With PBEsol, we obtain for MgSbSe2Br (No. 12) a speed of sound (shear waves, polycrystal) of 1.997 km/s and an elastic-constant Debye temperature TD of 224.2 K.
With r²SCAN+rVV10, we obtain for Pt3GeSe4Te4 (No. 8) a speed of sound (shear waves, polycrystal) of 1.728 km/s and an elastic-constant Debye temperature TD of 198.4 K.
Calculations on La2W4Si3GeC2 (No. 107) with PET-OMAD-S (machine-learned potential) yield a speed of sound (shear waves, polycrystal) of 2.961 km/s and an elastic-constant Debye temperature TD of 387.3 K.
Calculations on NbTa3Ru2 (No. 38) with PBEsol yield a speed of sound (shear waves, polycrystal) of 2.499 km/s and an elastic-constant Debye temperature TD of 330.7 K.
Calculations on CaTaVO6 (No. 8) with PBEsol yield a speed of sound (shear waves, polycrystal) of 2.067 km/s and an elastic-constant Debye temperature TD of 269.0 K.
With PET-MAD-S 1.6+D3(BJ) (machine-learned potential), we obtain for CdGaAlSTe2Se (No. 1) a speed of sound (shear waves, polycrystal) of 2.019 km/s and an elastic-constant Debye temperature TD of 220.4 K.
With r2SCAN, we obtain for BaPbSn2F8 (No. 44) a speed of sound (shear waves, polycrystal) of 1.537 km/s and an elastic-constant Debye temperature TD of 194.8 K.
In experiments on PtCu (R-3m), the Debye temperature is 314 K (from the low-temperature heat capacity, on a sample with 50.44 at.% Pt). Calculations on PtCu (No. 59) with r2SCAN yield a speed of sound (shear waves, polycrystal) of 1.830 km/s and an elastic-constant Debye temperature TD of 257.6 K.